| Crystal | Space group | System | Theory | Remark | Result | observed |
|---|---|---|---|---|---|---|
| MgYPdAu | F-43m, #216 | - | DFT-PBEsol | - | bulk elastic modulus 97 GPa | - |
| Mg4ZnS3Se2 | R3m, #160 | biaxially strained by +1% in the (0001) plane | DFT (r2SCAN) | - | energy relative to the unstrained structure 1.611 meV atom⁻¹; mean biaxial stress (tension positive) 1.091 GPa | - |
| RbVI3 | P6_3/mmc, #194 | - | DFT (r2SCAN) | not the ground state | total magnetic moment per atom 0.60 μ_B/atom | - |
| C49 HfSi2 | Cmcm, #63 | biaxially strained by +1.5% in the (010) plane | DFT (r2SCAN) | - | maximum first-shell Hf–neighbour separation r_max 2.947 Å; strain perpendicular to the (010) plane -1.186 % | - |
| Sc3Ti3In2 | Amm2 | - | hybrid DFT (HSE06) | doubtful | mean atomic volume 21.0 A^3/atom | - |
| W3P | Pm-3n | - | DFT-PBEsol | doubtful | electron-phonon coupling strength λ 1.986; electron mean free path at 300 K 1.602 nm | - |
| BaAg2GeSi | Fmm2, #42 | - | DFT-PBEsol | - | density of states N(E) averaged over approximately E_F ± 0.4 eV 0.377 states/eV per atom; ω_max(Γ) of the simulation cell 291.2 1/cm | - |
| MgYCu2Si2 | P-3m1, #164 | - | SCAN | - | formation energy from the elements -0.50 eV per atom | - |
| wurtzite GaP | P63mc | -1.5% biaxial strain in the (10-10) plane | DFT (r2SCAN) | - | computed energy band gap 1.53 eV | GaP (P63mc): band gap = 2.19 eV (nanostructure, film, 10 K, photoluminescence excitation) |
| CaSnTeO6 | P312, #149 | - | hybrid DFT (HSE06) | - | computed energy band gap 4.55 eV | - |
| Lu2PdAg | P4/mmm, #123 | - | DFT-PBEsol | doubtful | density of states N(E) averaged over approximately E_F ± 0.2 eV 0.560 states/eV per atom; average v_F 6.642 10⁵ m/s | - |
| GdTlS2 | R-3m | - | DFT (LDA) | - | total magnetic moment per atom 1.75 μ_B/atom | - |
| Zr2Cu3 | P4/nmm, #129 | - | MACE-MPA-0 (machine-learned potential) | - | formation energy from the elements -0.13 eV per atom | - |
| Ca2HfZr3Ir4 | C222, #21 | - | r²SCAN+SOC | - | formation energy from the elements -0.79 eV per atom | - |
| Li2ScO2F | P-3m1, #164 | - | DFT (LDA) | - | computed energy band gap 4.19 eV | - |
| Sr3ZnO4 | I-42m, #121 | - | DD-RSH-CAM | - | computed energy band gap 5.04 eV | - |
| Ti3Ir2NiZnAl2 | Amm2, #38 | - | vdW-DF-cx | - | formation energy from the elements -0.74 eV per atom | - |
| SnHgS2 | P3m1 | +0.5% uniaxial strain along [11-20] | B3LYP | - | computed energy band gap 1.16 eV | - |
| Mg2Cd2ZnTe5 | R3m, #160 | - | DFT-PBEsol | - | formation energy from the elements -0.55 eV per atom | - |
| alpha-Ti | - | uniaxially strained by -1% along [11-20] | DFT (LDA) | - | computed energy band gap 0.00 eV | unstrained Ti (P63/mmc): band gap = 0 eV (a metal, no gap) |
| BaWAs3 | C2/m, #12 | 4.5 GPa | DFT (LDA) | - | density of states N(E) averaged over approximately E_F ± 0.2 eV 0.353 states/eV per atom | - |
| NaGaS2 | P-3m1, #164 | keeping the NaInS2 lattice | DFT-PBEsol | - | computed E_g^dir 1.597 eV | - |
| MoCo2 | Cmcm, #63 | 5 GPa | DFT (r2SCAN) | - | mean atomic volume 11.6 A^3/atom | - |
| Rb2SrPb2Se4 | C2/m, #12 | - | SevenNet-l3i5 (machine-learned potential) | - | mean atomic volume 37.2 A^3/atom | - |